DFT results

formula; space group; functional; remark; V/N [Å³ per atom]; lab value
pyrite-type MnSe2; -; r2SCAN+rVV10; -; 21.5; volume = 22.02 Å³/atom (diffraction)
chalcopyrite AgAlS2; I-42d, #122; r2SCANh; -; 21.2; volume = 20.80 Å³/atom (diffraction)
monoclinic SrAl2O4; -; revTPSS; -; 13.8; volume = 13.71 Å³/atom (diffraction)
monoclinic Ga2O3; -; DFT-r2SCAN; -; 10.5; volume = 10.44 Å³/atom (273 K, diffraction)
monoclinic NiP2; -; r2SCAN+D3; D3 may have made this false; 14.4; volume = 14.50 Å³/atom (diffraction)
pseudobrookite-type MgTi2O5; -; PBE+D3; -; 11.4; volume = 11.37 Å³/atom (diffraction)
PtTe; R-3m, #166; PBE0; -; 23.1; volume = 22.65 Å³/atom (diffraction)
BeI2; I41/acd; vdW-DF2; -; 36.1; volume = 33.01 Å³/atom (diffraction)
LiZnP; F-43m; PBE+D3; -; 14.9; volume = 16.08 Å³/atom (diffraction)
L21 Co2FeSi; -; vdW-DF2; -; 11.8; -
β-HfB2O5; -; r2SCAN+rVV10; -; 8.4; -
rock-salt MnS; -; vdW-DF3-opt2; -; 16.4; volume = 17.82 Å³/atom (diffraction)
pyrochlore La2Hf2O7; Fd-3m, #227; revPBE; -; 14.7; -
Pb4(BO3)2(SO4); P2_1/c, #14; r2SCAN+D4; -; 14.6; volume = 14.55 Å³/atom (294 K, diffraction)
Tb4GaSbS9; Aea2, #41; r2SCANh; -; 22.1; volume = 21.94 Å³/atom (293 K, diffraction)
α-SrTa2O6; -; AM05; -; 13.1; volume = 13.12 Å³/atom (diffraction)